Calculated properties

1T'''-MoS2 [P31m]; r2SCAN+D4; volume 18.6 Å3/atom [measured: MoS2 (R3m): volume = 17.73 Å³/atom (diffraction)]
monoclinic niobium arsenide (Nb3As4) [C2/m, no. 12]; r2SCAN+rVV10; magnetization M 0.00 μB/atom
cubic strontium ruthenium oxide (SrRu4O12) [Im-3, no. 204], double counting: following, bands: pbesol, kelvin: 600; PBEsol+DMFT at 600 K, paramagnetic; calculated paramagnetic-phase band gap from dynamical mean-field theory 0.0 eV; DMFT mass renormalization 1.48; coefficient of the T-linear electronic heat capacity per formula unit in DMFT 62.2 mJ/(mol K²); largest dynamically screened local magnetic moment along a single axis in the paramagnetic phase (DMFT) 0.65 μB; max. local √⟨m_z²⟩ (DMFT) 1.80 μB
monoclinic barium tin vanadium nitride (BaSnVN3) [P21/c, no. 14]; r²SCAN; theoretical density 5.49 g/cc; cohesive energy of the solid 4.85 eV per atom
trigonal ruthenium aluminum oxide (Ru34AlO2) [P3m1, no. 156]; r²SCAN; theoretical density 11.76 g/cc; E_compound − E_competing phases 96 meV atom⁻¹; cohesive energy of the solid 6.19 eV per atom; D(EF) 0.75 per eV per atom
triclinic molybdenum selenide (MoSe4) [P1, no. 1]; r2SCAN+rVV10; magnetization M 0.00 μB/atom
rhombohedral Hf-V-Ni compound Hf2V5Ni3 [R-3m, no. 166]; r²SCAN; magnetization M 0.00 μB/atom
rhombohedral Ga5Ge2Bi [R-3m, no. 166]; r²SCAN; volume 25.4 Å3/atom
SmAsS [Pnma], (100) surface; r²SCAN (remark: 4f levels left out); VBM depth below vacuum 5.44 eV
rhombohedral AgFe(SeO3)2 [R-3, no. 148]; r2SCAN+U+rVV10; formation energy from the elements -0.94 eV per atom
zincblende SnSi; the learned potential PET-MAD, at its own relaxed structure and not DFT's; equilibrium volume predicted by a machine-learned interatomic potential 27.38 Å3/atom; MLIP formation energy (MLIP-relaxed structures) 0.162 eV per atom; MLIP energy above competing phases (MLIP-relaxed structures) 162 meV atom⁻¹
monoclinic Ge2MoO7 [P21, no. 4]; r2SCAN+rVV10; theoretical density 5.64 g/cc; E_compound − E_competing phases 39 meV atom⁻¹; cohesive energy of the solid 5.35 eV per atom